Simulation summary

| Crystal | Symmetry | Functional | Result | lab value |
|---|---|---|---|---|
| chalcopyrite AgAlSe2 | I-42d, No. 122 | PBE0 | a-axis length 6.010 Å; lattice constant c 10.971 Å | a = 5.968 Å |
| Yb2CdS4 | Fd-3m | rev-vdW-DF2 | a-axis length 11.115 Å | a = 11.072 Å (diffraction) |
| K2WO4 | C2/m, No. 12 | GGA-PBE | a-axis length 12.557 Å; b lattice parameter 6.254 Å; lattice constant c 7.681 Å; lattice angle β 116.20 deg | a = 12.39, b = 6.105, c = 7.56 Å (crystal structure determination, on the paper's own axes) |
| orthorhombic Ni2Si | - | AM05 | a-axis length 4.890 Å; b lattice parameter 3.702 Å; lattice constant c 6.996 Å | a = 4.992, b = 3.741, c = 7.061 Å (on the paper's own axes) |